DFT results

crystal & space group & case & method & remark & phonon contribution to the basal-plane electrical resistivity at 300 K [μΩ-cm] & phonon-induced electrical resistivity in the c direction at 300 K [μΩ-cm] & electron-phonon coupling constant λ & electron mean free path at 300 K [nm] & measured \\
\hline
MgZr6Al & P4/mmm & - & PBEsol & doubtful & 65.97 & 82.34 & 0.553 & 2.852 & - \\
scandium monosulfide & P-6m2 & in the unit cell of ScSe & PBEsol & doubtful & 75.21 & 115.1 & 0.845 & 1.395 & unstrained ScS (Fm-3m): resistivity 20 μΩ cm (300 K); unstrained ScS (rocksalt, Fm-3m): electron–phonon coupling constant 0.61 (ceramic, by McMillan's formula, specific heat with McMillan formula) \\
MgIrCu2 & P4/mmm & - & r2SCAN & - & 8.266 & 9.693 & 0.291 & 10.77 & - \\
Mo$_2$AuC & P6$_3$/mmc & in the unit cell of Nb$_2$AuC & r2SCAN & - & 58.86 & 67.81 & 1.055 & 2.139 & - \\
LaCuAl$_3$ & I4mm & - & r2SCAN & - & 12.63 & 19.06 & 0.238 & 15.60 & - \\
Zr$_2$CN & I4$_1$/amd & in the unit cell of Ti$_2$CN & r2SCAN & - & 5.520 & 8.536 & 0.354 & 17.97 & - \\
LaAgIn$_5$ & P4/mmm & - & r2SCAN & - & 19.91 & 30.19 & 0.570 & 6.838 & - \\
TaNb$_2$Au$_3$ & P4/mmm & - & r2SCAN & - & 12.30 & 22.81 & 0.516 & 6.184 & - \\